With PBEsol, we obtain for PdCd$_{3}$ (Pm-3m) (remark: without LO-TO splitting) a top optical phonon of 159 cm-1.

Calculations on YRe$_{2}$SiC (Cmcm) with PBEsol yield a volume of 15.3 Å³/atom.

Calculations on SiO$_{2}$ (Cc) with MACE-MPA-0 (machine-learned potential) yield a volume of 15.8 Å³/atom. When SiO2 (Cc) is measured, the volume is 14.74 Å³/atom (diffraction).

Calculations on Ga2Al2N3P (Pm) with PET-OMAD-S (machine-learned potential) (remark: without LO-TO splitting) yield a top optical phonon of 733 cm-1.

Calculations on chalcopyrite CuAlSe$_{2}$ with PBE+D2 yield a computed smallest direct gap of 0.806 eV. Experimentally, it has a band gap of 2.67 eV (chalcopyrite, 298 K).

With r²SCAN, we obtain for Cs$_{3}$BrI$_{2}$ (I4/mmm) (-0.75% biaxial strain in the (001) plane) a computed band gap of 4.45 eV.

Calculations on MnFeNi$_{6}$ (P4/mmm) with SCAN (remark: doubtful: it includes the strain energy of another functional's geometry) yield an energy of formation of -0.19 eV/atom.

With LDA, we obtain for CdAuSb (P4/nmm) a density of 9.947 g/cm³, a mean distance to the nearest neighbour of 2.795 Å, a lattice constant a of 5.077 Å, a lattice constant c of 5.586 Å and a mean distance from the Cd site to its 10 nearest neighbours of 3.197 Å.

Calculations on ordered Si$_{0.5}$Ge$_{0.25}$Sn$_{0.25}$ (P-4m2) (-0.75% biaxial strain in the (001) plane) with PBE yield a lattice constant a of 4.094 Å, a lattice constant c of 5.886 Å, a density of 4.165 g/cm³, a mean distance to the nearest neighbour of 2.492 Å, a shortest distance from Si to its first shell of neighbours of 2.461 Å and a longest distance from Si to its first shell of neighbours of 2.584 Å.

With PET-MAD-S 1.6+D3(BJ) (machine-learned potential), we obtain for rutile HfO$_{2}$ (+2% biaxial strain in the (001) plane) a volume of 12.8 Å³/atom. Experiment gives unstrained HfO2 (P21/c) a volume of 11.53 Å³/atom (diffraction).

With PET-OMat-S (machine-learned potential), we obtain for Cd$_{2}$MgS$_{2}$Se (P3m1) a bulk modulus of 50 GPa.

Calculations on Mn5Si3-type Ta$_{5}$Si$_{3}$ (+2% biaxial strain in the (0001) plane, other dimensions held) with PBE yield a density of states within about 0.4 eV of the Fermi level of 0.669 states/eV per atom, an energy relative to the unstrained cell of 19.90 meV/atom and a mean in-plane stress, positive in tension of 9.412 GPa.

Calculations on Al$_{3}$As$_{2}$Sb (I-4m2) (-1.5% uniaxial strain along [001]) with r²SCAN yield a mean electron mass of 0.35 m_e.

With PBE+D3, we obtain for Cd3In2GeO8 (Cm) (-1% biaxial strain in the (001) plane) a computed band gap of 0.44 eV.

Calculations on KYSn$_{2}$O$_{6}$ (P4/mmm) with MACE-MPA-0 (machine-learned potential) (remark: without LO-TO splitting) yield a top optical phonon of 740 cm-1.

Calculations on PtNiSi2 (Pmc21) (-1.5% biaxial strain in the (001) plane) with PET-OMat-S (machine-learned potential) yield an energy relative to the unstrained cell of 4.588 meV/atom and a mean in-plane stress, positive in tension of -3.646 GPa.

Calculations on IrPtSi$_{2}$ (Pmn2$_{1}$) (-0.75% uniaxial strain along [010]) with r²SCAN yield a density of states within about 0.2 eV of the Fermi level of 0.121 states/eV per atom.

With PET-OMat-S (machine-learned potential), we obtain for FeSi-type RuSi (remark: without LO-TO splitting) a top optical phonon of 430 cm-1.

Calculations on Sr$_{2}$ZrVO$_{6}$ (P4/mmm) (+4.5% biaxial strain in the (001) plane) with HSE06 yield a net moment of 0.10 μB/atom.

Calculations on rosiaite (PbSb$_{2}$O$_{6}$) (+1.5% biaxial strain in the (11-20) plane) with LDA yield a computed smallest direct gap of 2.354 eV.

With SevenNet-l3i5+D3(BJ) (machine-learned potential), we obtain for ordered Hg$_{0.5}$Zn$_{0.5}$S (P3m1) (at 8 GPa) a volume of 20.5 Å³/atom.

Calculations on ordered In$_{0.25}$Ga$_{0.75}$As (Amm2) (+4.5% biaxial strain in the (001) plane, other dimensions held) with PBEsol (remark: without LO-TO splitting) yield a top optical phonon of 224 cm-1.

With optB88-vdW, we obtain for a nanosheet of ordered W$_{0.5}$Mo$_{0.5}$Se$_{2}$ (on the lattice of WMoS4) a hole mass (harmonic mean over directions) of 0.648 m_e.

Calculations on ordered MgS$_{0.5}$Se$_{0.5}$ (P3m1) with PBEsol+SOC yield a computed band gap of 2.50 eV.